First-principles data

[r2SCAN] Nb4W2Ta3Mo (#38): atomic volume = 17 Å^3/atom
[PBEsol] NbPS (Immm), neutral S-on-P antisite, 30-atom cell, from the pure elements (remark: doubtful: it includes the strain energy of another functional's geometry): energy of formation = 0.2 eV
[PBEsol] TaWGe2Si2(010) slab (#38), 4.6 Å thick: surface energy per unit area = 2.0 J/m²
[PBE] ZnCd2Se2Te(11-20) slab (#156), 4.4 Å thick: calculated band gap E_g = 2.0 eV
[PBEsol] KH (Fm-3m), (110) surface, 4.0 Å film: film thickness t from the outermost nuclear positions = 1.734 Å, closest atom–atom distance = 2.562 Å
[PBE0@PBE] SiGe(100) slab (#40), 5.9 Å slab, dangling bonds saturated with H: calculated band gap E_g = 2.8 eV [measured: Si0.5Ge0.5 (alloy, amorphous): optical gap = 1.45 eV (film, hydrogenated a-Si,Ge:H, about 50 at.% Ge, glow discharge, Tauc plot)]
[optB88-vdW] TaIrSi(010) slab (#62), 3.8 Å thick (remark: doubtful: it includes the strain energy of another functional's geometry): surface energy per unit area = 2.6 J/m²
[HSE06] BiTeCl (P63mc), Sb substituting for Te, under +4.5% of biaxial strain in the (0001) plane (on the ordered crystal's own axes), 25% Sb: calculated maximum gap around the Fermi energy = 0.571 eV, calculated electronic gap between occupied and empty levels = 0.000 eV [measured: BiTeCl (P63mc): band gap = 0.77 eV (an absorption edge that doping may raise slightly, at 5 K, by infrared transmission, on thin flakes)]
[PBEsol] fcc Al(111) slab, 16.2 Å thick: surface energy per unit area = 1.0 J/m² [measured: Al (Fm-3m): mean surface energy = 0.98 J/m² (crystal-vapor)]
[PBE] Mn2AlAs (P21), (100) surface, 4.7 Å film: ⟨d_NN⟩ = 2.477 Å, film thickness t from the outermost nuclear positions = 3.955 Å, closest atom–atom distance = 2.437 Å
[PBEsol] HfPtSi(010) slab (#62), 7.7 Å thick: surface energy per unit area = 2.6 J/m²
[PBEsol] GeSi3O8 (#5), neutral Li_{i}, vs. pure elements, 24 atoms/cell: energy of formation = -0.1 eV
[r2SCAN] Sc2InAlO6 (R3), Ce substituting for Sc (site 1 of 2), 1 in 8: net magnetic moment of the simulation cell (spin only) = 1 Bohr magnetons, largest atomic spin magnetic moment = 0.907 Bohr magnetons
[MACE-MPA-0 (machine-learned potential)] MnCrGe2 (Fm-3m), (110) surface, 4.1 Å film: surface energy per unit area = 0.6 J/m²
[PBE] PdAu(110) slab (#221), 11.4 Å thick (remark: doubtful): N(E) within ~0.2 eV of E_F = 0.747 states/eV per atom
[PBE] huntite-type YFe3B4O12 (#155), N_{O} (site 3 of 3), x_N = 4.17% (remark: not the ground state): a = 9.648 Å, cell length c = 7.632 Å, average distance from the dopant atom to the nearest neighboring atom = 1.452 Å, volume change per atom = -0.402 %
[PBE] C15 HfW2 (Fd-3m), Zr substituting for Hf, 1 in 8 (remark: doubtful: it includes the strain energy of another functional's geometry): substitution energy = 0.1 eV
[HSE06@PBE] SnO (#31): calculated minimum vertical band gap = 2.732 eV [measured: SnO (P4/nmm): smallest direct gap = 2.5 eV]
[GLLB-SC] baddeleyite-type TiO2 (P21/c), Hf substituting for Ti, 1 in 8: calculated maximum gap around the Fermi energy = 4.368 eV, calculated electronic gap between occupied and empty levels = 4.368 eV [measured: TiO2 (TiO2(B)): band gap = 3.0 eV (n-type)]
[PET-OMat-S (machine-learned potential)] Lu2S3 (#167): atomic volume = 24 Å^3/atom
[r2SCAN+D3(BJ)-ATM] Ru2Pt(001) slab (#71), 12.4 Å thick (remark: doubtful: it includes the strain energy of another functional's geometry): surface energy per unit area = 3.6 J/m²
[PBEsol+D3] Mg2SnO4(100) slab (#55), 7.8 Å thick: CBM depth below vacuum = 4.8 eV
[PBEsol] MgZnSc4O8 (F-43m): m_h* (harmonic average over directions) = 1.057 m0
[PET-OMat-S (machine-learned potential)] Ge2Si (C2/m), (100) surface, 11.9 Å film, hydrogen-capped: surface energy referenced to the bulk and molecular H2 = 0.178 J/m²
[PBE] W3Mo(0001) slab (#166), 4.6 Å thick: surface energy per unit area = 3.4 J/m²
[r2SCAN] antiferrodistortive SrTiO3(100) slab, 8.2 Å thick: CBM depth below vacuum = 3.6 eV [measured: SrTiO3 (Pm-3m): electron affinity = 3.9 eV]
[PBE] CaFe2PAs (#107), neutral V_{As}, vs. pure elements, 25 atoms/cell (remark: doubtful): energy of formation = 3.3 eV
[PBE0@PBE] Mg2GaAl3O8 (#12): calculated maximum gap around the Fermi energy = 6.273 eV, calculated electronic gap between occupied and empty levels = 6.273 eV
[PBE] Fe2GeSi (P21): a = 4.566 Å, unit cell dimension b = 4.565 Å, cell length c = 4.575 Å, crystallographic density D_x = 7.399 g cm⁻³, ⟨d_NN⟩ = 2.325 Å, conventional-cell β = 90.71 degrees
[LDA] Pd, slab model of the (311) surface, about 10 Å thick, with copper in place of the outermost palladium: N(E) within ~0.2 eV of E_F = 1.660 states/eV per atom
[PBEsol] Sr3CaAl6O13 (#160): crystallographic density D_x = 3.076 g cm⁻³, ⟨d_NN⟩ = 1.887 Å, a = 12.77 Å, cell length c = 7.721 Å, average distance from Ca to its 4 nearest neighbors = 2.296 Å, average distance from Sr to its 4 nearest neighbors = 2.420 Å
[LAK] YB2C2 (#127), Sc_{Y}, 1 in every 8 substituted: N(E) within ~0.4 eV of E_F = 0.170 states/eV per atom